DFT results

Calculations on Ba$_{3}$LaSn$_{2}$O$_{9}$ [P$\bar{3}$m1] with r2SCAN yield an a-axis lattice constant of 6.041 angstrom and a length of lattice vector c of 7.545 angstrom. With r2SCAN, we obtain for a P$_\text{Zn}$ center in chalcopyrite ZnGeAs$_{2}$ (1 of 16 replaced) an a-axis lattice constant of 5.696 angstrom, a length of lattice vector c of 11.24 angstrom, an average of the 4 shortest interatomic distances from the doping site of 2.541 angstrom and a change in cell volume per atom of 1.164 %. Calculations on a Pb$_\text{Ta}$ center in trirutile ZnTa$_{2}$O$_{6}$ (1 of 8 replaced) with r2SCAN yield an a-axis lattice constant of 4.758 angstrom, a length of lattice vector c of 9.287 angstrom, an average of the 6 shortest interatomic distances from the doping site of 2.146 angstrom and a change in cell volume per atom of 1.863 %. With r2SCAN+D3(BJ), we obtain for ordered PtSe$_{1.2}$Te$_{0.8}$ [P$\bar{3}$m1] an a-axis lattice constant of 3.870 angstrom and a length of lattice vector c of 25.69 angstrom. Calculations on Ta substituting for Mo (site 1 of 2) in Gd2Mo3O12 [P-421m] (1 in 6) with PBEsol yield an a-axis lattice constant of 7.416 angstrom, a length of lattice vector c of 10.71 angstrom, an average of the 4 shortest interatomic distances from the doping site of 1.845 angstrom and a change in cell volume per atom of 0.795 %. With r2SCAN, we obtain for TiSnS$_{4}$ [P222$_{1}$] an a-axis lattice constant of 5.668 angstrom, a lattice parameter b of 10.11 angstrom and a length of lattice vector c of 5.646 angstrom. With r2SCAN, we obtain for Au3In4Sn2 [I-4m2] an a-axis lattice constant of 4.671 angstrom, a length of lattice vector c of 19.95 angstrom, a ρ of 9.826 g/cm3, an average nearest-neighbour interatomic distance of 2.859 angstrom and a shortest interatomic contact of 2.856 angstrom. With r2SCAN, we obtain for a Ti$_\text{Cr}$ center in CrGa$_{4}$ [R$\bar{3}$m] (1 of 5 replaced) an a-axis lattice constant of 8.019 angstrom, a length of lattice vector c of 4.909 angstrom, an average of the 8 shortest interatomic distances from the doping site of 2.533 angstrom and a change in cell volume per atom of 3.772 %. Calculations on Mo$_{2}$GaB [P6$_{3}$/mmc] with r2SCAN yield an a-axis lattice constant of 3.141 angstrom and a length of lattice vector c of 12.70 angstrom. With r2SCAN, we obtain for Ti substituting for Ta in TaNbW4 [P-3m1] (1 in 6) an a-axis lattice constant of 4.522 angstrom, a length of lattice vector c of 5.554 angstrom, an average of the 8 shortest interatomic distances from the doping site of 2.769 angstrom and a change in cell volume per atom of -0.325 %. With r2SCAN+D3(BJ), we obtain for Mg$_{2}$TeCl$_{2}$ [R$\bar{3}$m] an a-axis lattice constant of 3.914 angstrom and a length of lattice vector c of 27.15 angstrom. Calculations on a P$_\text{Se}$ center (site 4 of 4) in a sheet of Zr$_{3}$TaSe$_{8}$ (12.5% P doping) with r2SCAN yield an a-axis lattice constant of 3.734 angstrom, a lattice parameter b of 13.04 angstrom, a thickness excluding van der Waals radii of 3.213 angstrom, an average of the 3 shortest interatomic distances from the doping site of 2.527 angstrom and a change in the in-plane area per atom of 1.153 %. Calculations on ordered Hf$_{0.6}$Zr$_{0.4}$S$_{1.2}$Se$_{0.8}$ [Cm] with r2SCAN+D3(BJ) yield an a-axis lattice constant of 31.93 angstrom, a lattice parameter b of 3.687 angstrom, a length of lattice vector c of 6.039 angstrom, a ρ of 5.728 g/cm3, an average nearest-neighbour interatomic distance of 2.570 angstrom and an angle β between the conventional lattice vectors a and c of 90.61 °. Calculations on a Mn$_\text{Ni}$ center (site 3 of 4) in Ca$_{3}$Ni$_{8}$In [R3m] (4.17% Mn doping) with PBEsol yield an a-axis lattice constant of 4.946 angstrom, a length of lattice vector c of 24.41 angstrom, an average of the 6 shortest interatomic distances from the doping site of 2.462 angstrom and a change in cell volume per atom of 0.792 %. With HSE06, we obtain for RbCrS$_{2}$O$_{8}$ [P$\bar{3}$] an a-axis lattice constant of 4.829 angstrom and a length of lattice vector c of 8.558 angstrom. In the lab, it shows a = 4.785, c = 8.368 Å (298 K, neutron powder diffraction). Calculations on TiTa$_{3}$Co$_{7}$Cu [P3m1] with r2SCAN (remark: doubtful) yield an a-axis lattice constant of 4.735 angstrom and a length of lattice vector c of 7.926 angstrom.